Simulation summary

* ordered Ge₀.₇₅Si₀.₂₅O₂ (space group C2): PBEsol average volume per atom 15 A^3/atom
* TaCo (space group P6̄m2): EAM (force field) average volume per atom 14 A^3/atom
* Pb₂CGe (space group P4̄m2): r2SCAN average volume per atom 25 A^3/atom
* Bi₂Ru₂O₇ (bismuth ruthenate) (space group Fd3̄m): LAK average volume per atom 13 A^3/atom
* NbWS2Se2 (space group P3m1): GFN1-xTB (tight binding) average volume per atom 17 A^3/atom
* NbWS₄ (space group P6̄m2), -1% biaxial strain in the (0001) plane: LDA average volume per atom 17 A^3/atom
* PbFeZr₂O₆ (space group P4/mmm): PBEsol average volume per atom 14 A^3/atom
* cubic tungsten carbide, -1.5% biaxial strain in the (110) plane: PBE average volume per atom 10 A^3/atom [experiment: unstrained WC (P-6m2): volume 10.32 Å³/atom (diffraction)]
* Sb4TeSe (space group P-3m1): PET-OMat-S (machine-learned potential) average volume per atom 31 A^3/atom
* Pb₂ZrRuO₆ (space group P4/mmm): PBEsol (remark: doubtful) average volume per atom 13 A^3/atom
* CdZn5S6 (space group Amm2): PBE+D3(BJ) average volume per atom 23 A^3/atom
* LiIn (space group R3̄m): PET-MAD-S 1.6 (machine-learned potential) average volume per atom 21 A^3/atom [experiment: LiIn (Fd-3m): volume 19.53 Å³/atom (diffraction)]